First-principles data

With DFT-HSE06, we obtain for Tl2LiIrCl6 (I4/m, tetragonal) a ΔE_f of -1.08 eV atom⁻¹.
Calculations on ordered WS0.75Se1.25 (P3m1, trigonal) with r²SCAN+D3(BJ) yield an a-axis lattice constant of 3.247 angstrom, a lattice parameter c of 25.66 angstrom, a crystal density of 8.694 g cm⁻³ and an average nearest-neighbor distance of 2.468 angstrom.
With MACE-MPA-0 (machine-learned potential), we obtain for BaSiTe3 (P-1, triclinic) a Hill shear modulus of 5.57 GPa, an E_Hill of 14.99 GPa, a Poisson's ratio (Hill) of 0.345, a polycrystalline longitudinal sound velocity of 2.199 km s⁻¹, a S-wave velocity of the polycrystalline material of 1.071 km s⁻¹ and a Θ_D (elastic) of 107.0 K.
With DFT-PBEsol, we obtain for BaCaAg2Te2F2 (P4mm) (on the lattice of BaSrAg2Te2F2) (remark: doubtful) a mean high-frequency relative permittivity of 6.912 and a long-wavelength index of refraction (isotropic average) of 2.629.
Calculations on SrLaCo2N2 (P-4m2, tetragonal) (at the lattice parameters of SrLaRh2N2) with vdW-DF-cx yield a total magnetic moment per atom of 0.16 μB per atom.
Calculations on ordered In0.75Al0.25P0.5As0.5 (P3m1, trigonal) with DFT (LDA) yield a V/N of 24.9 Å^3/atom.
Calculations on NiCo2Pt (P4/mmm, tetragonal) with DFT-HSE06 yield a S-wave velocity of the polycrystalline material of 2.584 km s⁻¹ and a Θ_D (elastic) of 365.3 K.
Calculations on Rb3KI4 (Cmmm) (-2% biaxial strain in the (001) plane) with WC yield a V/N of 46.3 Å^3/atom.
With DFT-r2SCAN, we obtain for RuAuZn2 (P4/mmm) an in-plane ρλ product of 10.12 10⁻¹⁶ Ω m² and a c-axis resistivity scaling figure of merit (ρ_0λ) of 20.36 10⁻¹⁶ Ω m².
With DFT (LDA), we obtain for L21 FeCo2Ga a density of states within about 0.2 eV of the Fermi energy of 0.329 states/eV per atom, a mean Fermi speed of 5.436 10⁵ m/s, an electron spin polarization in an energy window around E_F of 32.43 % and a largest single-site spin moment (m_max) of 2.874 Bohr magnetons.
With DFT-r2SCAN, we obtain for AgIn3As2Se2 (P-4m2, tetragonal) a crystal density of 5.572 g cm⁻³, an average nearest-neighbor distance of 2.636 angstrom, an a-axis lattice constant of 4.289 angstrom, a lattice parameter c of 12.31 angstrom and a mean distance d_avg of the 4 nearest atoms from the In site of 2.635 angstrom.
With DFT-PBEsol, we obtain for NiAu7 (Fm-3m) a V/N of 16.3 Å^3/atom.
With DFT-r2SCAN, we obtain for GaAl3N3P (Cm, monoclinic) (biaxially strained by -3% in the (010) plane) (remark: without LO-TO splitting) a highest-frequency Γ mode without LO–TO splitting of 697 cm⁻¹.
With SOGGA, we obtain for Zr4Mo (C2/m, monoclinic) (at the lattice parameters of Ta4Mo) a density of states within about 0.2 eV of the Fermi energy of 1.150 states/eV per atom.
Calculations on Ag2ZnSnS4 (I-42m) (+0.5% biaxial strain in the (001) plane) with GW (G₀W₀@r²SCAN) yield a calculated min. direct gap of 1.338 eV.
With AM05, we obtain for La3YO (Pm-3m, cubic) (at a pressure of 1 GPa) (remark: without LO-TO splitting) a highest-frequency Γ mode without LO–TO splitting of 297 cm⁻¹.
Calculations on ordered Ta0.75Nb0.25 (Cmcm, orthorhombic) with r²SCAN-L (remark: doubtful: it includes the strain energy of another functional's geometry) yield a ΔE_f of 0.00 eV atom⁻¹.
Calculations on α-strontium metasilicate with DFT-HSE06 yield an a-axis lattice constant of 12.37 angstrom, a unit-cell parameter b of 7.168 angstrom, a lattice parameter c of 10.90 angstrom, a crystal density of 3.631 g cm⁻³, an average nearest-neighbor distance of 1.782 angstrom and a β angle of the conventional unit cell of 111.6 degrees. Experiment gives SrSiO3 (C2/c) a = 12.305, b = 7.129, c = 10.861 Å (single crystal, single-crystal diffraction, on the paper's own axes) and a density of 3.65 g/cm³ (monoclinic).
Calculations on ordered In0.25Al0.75Sb (P-43m, cubic) (at a pressure of 3 GPa) with DFT-r2SCAN yield a calculated VBM–CBM gap of 1.17 eV.
With PET-OMat-S+D3(BJ) (machine-learned potential), we obtain for K2HgTe (Fm-3m, cubic) a compression modulus of 17 GPa.
Calculations on Ga2AlN3 (I-4m2, tetragonal) (biaxially strained by -1.5% in the (110) plane) with MS2 yield a V/N of 11.2 Å^3/atom.
Calculations on TeSe3O (P1) with MACE-MPA-0 (machine-learned potential) yield a Hill shear modulus of 4.50 GPa, an E_Hill of 11.71 GPa, a Poisson's ratio (Hill) of 0.302, a polycrystalline longitudinal sound velocity of 1.895 km s⁻¹, a S-wave velocity of the polycrystalline material of 1.008 km s⁻¹ and a Θ_D (elastic) of 109.7 K.
Calculations on SrCdF4 (Cmc21) with DFT-r2SCAN yield a ΔE_f of -3.28 eV atom⁻¹.
Calculations on Cd6S4TeSe (Cm) with DFT-PBEsol yield a ΔE_f of -0.58 eV atom⁻¹.
With rVV10, we obtain for Pd2PtSn (P4/mmm, tetragonal) (biaxially strained by -4.5% in the (001) plane) (remark: without LO-TO splitting) a highest-frequency Γ mode without LO–TO splitting of 220 cm⁻¹.
With r²SCAN+SOC, we obtain for Ti4AuSnC2 (P-6m2, hexagonal) a ΔE_f of -0.81 eV atom⁻¹.
Calculations on Sn2TaSe4Te2 (C2/m, monoclinic) with rVV10 yield a V/N of 28.3 Å^3/atom.
With optB86b-vdW, we obtain for Pb2BiNbO6 (C2/m, monoclinic) a calculated min. direct gap of 1.727 eV.
With DFT-HSE06, we obtain for CaPt2Sn (P4/mmm, tetragonal) a wavenumber of the lowest-lying optical phonon at the Brillouin zone centre (negative if imaginary) of 44.32 cm⁻¹.
Calculations on AgIn2Ga (Cm, monoclinic) with HISS yield a calculated VBM–CBM gap of 0.00 eV.
Calculations on ScAl2Ga2N5 (R3m) with mBEEF yield a reciprocal of the direction-averaged inverse hole effective mass of 0.732 m_e.
Calculations on ZnTi (P4/nmm, tetragonal) with DFT-HSE06 (remark: doubtful: it includes the strain energy of another functional's geometry) yield a ΔE_f of -0.14 eV atom⁻¹.